SevenNet-l3i5 (machine-learned potential) gives Ag2ZnHfTe4 in I-4 a bulk modulus B_0 of 38 GPa.

DFT (PBEsol) gives molybdenum diboride (MoB2) in I4_1/amd a bulk modulus B_0 of 330 GPa. When MoB2 (R-3m) is measured, the bulk modulus is 299 GPa (powder, synchrotron XRD in a diamond anvil cell).

HSEsol predicts that Rb4Li2BiSb in Amm2 has a bulk modulus B_0 of 14 GPa.

DFT (PBEsol) predicts that Ba4CaSe5 in I4/mmm has a bulk modulus B_0 of 41 GPa.

DFT (PBEsol) predicts that Zr3CuPd2Al3 in P-62m has a bulk modulus B_0 of 142 GPa.

r2SCAN meta-GGA predicts that In2SnS in I-42d has a bulk modulus B_0 of 44 GPa.

DFT (PBEsol) predicts that Hf2TiInC in P4/mmm has a bulk modulus B_0 of 156 GPa.

DFT (PBEsol) gives NiCo2Si2 in P3m1 a bulk modulus B_0 of 216 GPa.

PET-OMAD-S (machine-learned potential) predicts that Pd3Pt3Ag2 in P2/m has a bulk modulus B_0 of 195 GPa.

PET-OMAD-S (machine-learned potential) gives MgY3C in Pm-3m a bulk modulus B_0 of 67 GPa.

DFT (PBEsol) gives Sc3Zn2Ge in P-3m1 a bulk modulus B_0 of 87 GPa.

HSE12s predicts that Mg2YZn3 in P4/mmm has a bulk modulus B_0 of 52 GPa.